Simulation summary

B5P2AsSb2 (R3m) by r²SCAN → volume 14.6 Å³ per atom
Hf3Nb3Ir2 (Pmm2) by WC+SOC → calculated band gap 0.00 eV
CuGa2S4 (P-3m1) by HSE06 (remark: doubtful: it includes the strain energy of another functional's geometry) → formation energy -0.53 eV per atom
ScAuTe2 (R-3m) by SG4 → calculated band gap 0.00 eV
La2Y2PtCu3 (Cm) by HSE06 (remark: doubtful: it includes the strain energy of another functional's geometry) → energy relative to the Pmm2 order with 75% unlike pairs -1.656 meV/atom
VSn3Se8 (P-3m1), (0001) plane strained biaxially by -2.25% by rev-vdW-DF2 → density of states within about 0.4 eV of the Fermi level 0.339 states/eV per atom, spin polarisation near the Fermi level 54.35 %, largest spin moment on one atom 1.347 μB, energy relative to the unstrained cell 8.767 meV/atom, mean in-plane stress, positive in tension -2.571 GPa
HfTi2Cr2N5 (R3m), (10-10) plane strained biaxially by -3.6% by r²SCAN → volume 9.2 Å³ per atom
Nb2Co (P-3m1), lattice parameters set to Nb2Ru values by rSCAN → density of states within about 0.2 eV of the Fermi level 0.780 states/eV per atom, spin polarisation near the Fermi level 23.14 %, largest spin moment on one atom 1.649 μB
NbRu2Ni (P4/mmm) by r²SCAN → lattice constant a 3.838 Å, lattice constant c 3.723 Å, density 10.71 g/cm³, mean distance to the nearest neighbour 2.674 Å
Sc2AsTe (P63/mmc) by MS0 → formation energy -1.43 eV per atom
Sr3Ca3HfO8 (C2/m), uniaxial strain ε = -2% along [001] by HSE06 → longest distance from Hf to its first shell of neighbours 2.116 Å, mean transverse strain 0.459 %
Pd4Ag2AlZn (P4/mmm) by PET-MAD-S 1.6 (machine-learned potential) → shear modulus (Hill average) 47.54 GPa, Young's modulus (Hill average) 126.3 GPa, elastic constant C11 179.5 GPa, elastic constant C12 78.23 GPa, elastic constant C13 109.2 GPa, elastic constant C33 151.7 GPa
Nb3MoN3 (Immm) by PBEsol → density of states within about 0.2 eV of the Fermi level 0.329 states/eV per atom
PtNi2Cu3 (Amm2) by PBEsol → density of states within about 0.2 eV of the Fermi level 0.709 states/eV per atom
NdIrInGa4 (P4/mmm) by r²SCAN → calculated band gap 0.00 eV
SnV4CGe4 (I-4m2), lattice parameters set to SnSi4CGe4 values by r²SCAN → density of states within about 0.2 eV of the Fermi level 0.755 states/eV per atom, spin polarisation near the Fermi level 38.21 %, largest spin moment on one atom 2.372 μB
Te (Pnnm) by r2SCAN+D3(BJ) → volume 39.8 Å³ per atom [experiment: Te (P3121): volume 33.99 Å³/atom (diffraction)]
orthorhombic calcium zirconate by HSE06 → longest distance from Zr to its first shell of neighbours 2.100 Å
Mg2Zn3S5 (Imm2), uniaxial strain ε = +0.5% along [010] by HSE06 → volume 21.0 Å³ per atom
SrAg2SeTe (P3m1), (10-10) plane strained biaxially by -3% by r²SCAN → energy relative to the unstrained cell 11.69 meV/atom, mean in-plane stress, positive in tension -2.320 GPa
Pd8Al (I4/mmm), P = 3 GPa by MACE-MPA-0 (machine-learned potential) → volume 14.9 Å³ per atom
Mg4STe3 (R3m) by HSE06 → calculated band gap 2.63 eV
Pd2Pt2Cu (Cmcm) by PBEsol → elastic Debye temperature 280.5 K
2H-SnS2 (P-3m1) by HSE06+D3 → calculated band gap 2.48 eV [experiment: band gap 2.2 eV (2H, indirect)]
WNb2S4Se2 (P-6m2) by HSE06+D3(BJ) → calculated band gap 0.00 eV
MoCu2B4 (Immm) by PBEsol → volume 8.8 Å³ per atom
Cu2AlInO4 (R-3m) by CAM-B3LYP → calculated band gap 5.23 eV
BiAlB2O6 (C2), +3.38% [100]/[010] shear strain by LDA (remark: doubtful) → hole mass (harmonic mean over directions) 1.944 m_e
Zr6GeBi2 (P-62c) by TM (remark: doubtful: it includes the strain energy of another functional's geometry) → formation energy -0.50 eV per atom
Li2ZnGeSe4 (I-42m), lattice parameters set to Li2ZnGeS4 values by PBEsol (remark: doubtful) → hole mass (harmonic mean over directions) 0.374 m_e
MgZnGeSiAs4 (I-4), uniaxial strain ε = +1.2% along [110] by PBEsol → volume 23.1 Å³ per atom
Ti2ZrSnS8 (P2/m), on the lattice of Hf2ZrSnS8 by HSE06 → calculated band gap 0.86 eV